Computed values

crystal; space group; case; functional; remark; result; experiment
SiO2; P6222, #180; -; optB88-vdW; doubtful: it includes the strain energy of another functional's geometry; ΔE (vs. I4/mmm phase) -35.47 meV/atom; -
1T-TaSe2; -; biaxially strained by -1.5% in the (0001) plane; DFT (LDA); -; "density of states N(E) averaged over approximately EF ± 0.2 eV 0.446 states/eV per atom; average electron speed at the Fermi level 6.452 10⁵ m/s; energy relative to the unstrained structure 5.449 meV/atom; mean in-plane stress σ∥ (positive = tensile) -2.850 GPa"; -
hexagonal-diamond Ge; P63/mmc, #194; uniaxially strained by -0.5% along [11-20]; DFT-PBEsol; -; "a 4.005 angstrom; c 6.611 angstrom; mass density 5.269 g/cm3; average nearest-neighbour interatomic distance 2.453 angstrom; shortest bond length from Ge to its first coordination sphere 2.453 angstrom; maximum distance from Ge to its first-shell neighbors 2.472 angstrom"; "Ge (P63/mmc): a = 3.986, c = 6.577 Å (nanostructure, synchrotron X-ray diffraction); unstrained Ge (diamond cubic, Fd-3m): density = 5.323 g/cm³ (293 K)"
ZrHf3O8; Cmmm; -; DFT (LDA); -; "mass density 8.530 g/cm3; average nearest-neighbour interatomic distance 2.068 angstrom; a 6.778 angstrom; b-axis lattice constant 6.785 angstrom; c 6.390 angstrom; average distance from the Hf site to its 6 nearest neighbors 2.069 angstrom"; -
BeZn3Se4; P3m1, #156; -; PBEsol+D3(BJ); -; heat of formation -0.61 eV/atom; -
SnSi2C3; P3m1, #156; -; r²SCAN+D3(BJ); -; heat of formation 0.14 eV/atom; -
Pb2SnTi3O9; P-3m1; -; DFT-PBEsol; -; Debye temperature derived from elastic moduli 516.6 K; -
CdSiTe2; P-6m2, #187; -; MACE-MPA-0 (machine-learned potential); doubtful: it includes the strain energy of another functional's geometry; heat of formation 0.10 eV/atom; -